With PBE0, we obtain for defect chalcopyrite HgGa2Se4 a calculated energy band gap of 2.48 eV. Experimentally, it has a band gap of 1.8 eV (powder, 295 K, diffuse reflectance). With optB88-vdW, we obtain for hexagonal GeO2 a calculated energy band gap of 3.21 eV. Experiment gives GeO2 (P3121) a band gap of 6.6 eV (hexagonal, quartz type). With B3LYP, we obtain for NaSc(SeO3)2 [Pnma] a calculated energy band gap of 5.78 eV. Experimentally, NaSc(SeO3)2 (Pnma) has an optical gap of 5.5 eV (298 K, UV-vis diffuse reflectance). Calculations on GaN with DFT (PBEsol) yield a calculated energy band gap of 1.88 eV. Measurements on it find a band gap of 3.45 eV (hexagonal). With HSE06 with spin-orbit coupling, we obtain for InSb (structure relaxed with r2SCAN+rVV10) a calculated energy band gap of 0.10 eV. Experiment gives it a band gap of 0.18 eV (cubic, 300 K). With PBE0, we obtain for CsLu7S11 [Cmce] a calculated energy band gap of 3.62 eV. With r²SCANh, we obtain for Na2Ti6O13 [C2/m] a calculated energy band gap of 4.38 eV. As measured, it has a band gap of 3.5 eV (powder). With optB88-vdW, we obtain for Li2WO3(TeO3) [P21/c] a calculated energy band gap of 3.45 eV. Calculations on kotoite-type Ni3(BO3)2 with HSEsol yield a calculated energy band gap of 4.73 eV. With G0W0 from r²SCAN, we obtain for beryl (Be3Al2Si6O18) (geometry: r2SCAN) a calculated energy band gap of 8.97 eV. Measurements on Be3Al2Si6O18 (P6/mcc) find a band gap of 8.9 eV (single crystal, 300 K, estimate from VUV reflection and luminescence excitation spectra). Calculations on K2Mn(SO4)2·2H2O [P-1] with r²SCAN+U yield a calculated energy band gap of 4.80 eV. Calculations on OsAl2 [I4/mmm] with r²SCANh yield a calculated energy band gap of 0.94 eV. Calculations on CsSbSe2 [P2_1/c] with r²SCAN0 yield a calculated energy band gap of 2.87 eV. Calculations on Cd4As2Br3 [Pa-3] (structure relaxed with r2SCAN+rVV10) with PBE0 yield a calculated energy band gap of 2.52 eV. With PBE0, we obtain for NaCl-type NaH a calculated energy band gap of 5.56 eV. Calculations on orthorhombic BaSi2O5 with HSEsol yield a calculated energy band gap of 6.59 eV.